First-principles data

r2SCAN gives CoSi (Fm-3m) an atomic volume of 12 Å³ per atom.
PBE0 gives wurtzite indium arsenide (P63mc) (remark: doubtful: the run may have ended in a false, metastable or unconverged electronic or spin state) a calculated electronic band gap of 0.0 eV. Experimentally, InAs (wurtzite, P63mc) has a band gap of 0.48 eV (nanostructure, 10 K, polarized photocurrent spectroscopy).
PBE gives L10 NiFe (+1.5% biaxial strain parallel to (100)) an electronic density of states near the Fermi level (within about 0.2 eV) of 0.636 states/eV per atom, a mean Fermi speed of 4.643 10⁵ m/s, a spin polarization P close to the Fermi level of -32.85 % and a largest local magnetic moment (spin contribution) of 2.571 Bohr magnetons. In the lab, unstrained NiFe (alloy, Fm-3m) shows an ordered moment of 2.6 μB (for Fe, neutron diffuse scattering).
PBE+D3 gives AlBNAs (P-6m2) a conduction-band effective mass of 0.24 mₑ.
LDA predicts that Ca2In2O5 (Ima2) has an atomic volume of 14 Å³ per atom.
r2SCAN predicts that hexagonal Na3Sb (P63/mmc) (+0.75% biaxial strain in the (0001) plane) has a lowest ω_opt(Γ) (< 0 if imaginary) of 46.96 1/cm.
PBEsol gives HfSnSi2O8 (I-4) a density ρ of 6.871 g/cm3, an average nearest-neighbor distance ⟨dNN⟩ of 1.737 Å, an a of 4.699 Å, a c-axis lattice parameter of 10.54 Å and a mean distance between the tin site and the 8 closest atoms of 2.197 Å.
PBE predicts that antifluorite potassium hexachlororhenate (remark: not the ground state) has an a of 10.07 Å, a density ρ of 3.107 g/cm3 and an average nearest-neighbor distance ⟨dNN⟩ of 2.638 Å. Measurements on it find a = 9.88 Å (K2PtCl6 type (J1_1)) and a density of 3.32 g/cm³ (J1_1 type, X-ray density).
GFN1-xTB (tight binding) gives CoNiSi4 (P4/mmm) (-1% biaxial strain parallel to (001)) an E(ε) − E(0) of 0.407 meV/atom and a mean in-plane stress (negative in compression) of -0.830 GPa.
LDA gives BST50 (BaSrTi2O6) (I4mm) a calculated electronic band gap of 1.8 eV. In experiments on Ba0.5Sr0.5TiO3 (alloy, Pm-3m), the optical gap is 3.05 eV (film, spin-coated at 5500 rpm on Si(100), annealed 850 C, reflectance Tauc plot).
GW (G0W0@PBE) gives In2PAs (P-4m2) (-1.2% biaxial strain parallel to (001)) a calculated minimum direct band gap of 0.618 eV.
PBEsol predicts that In2Ga2AlAs5 (Imm2) (+3.6% biaxial strain parallel to (001)) has an atomic volume of 26 Å³ per atom.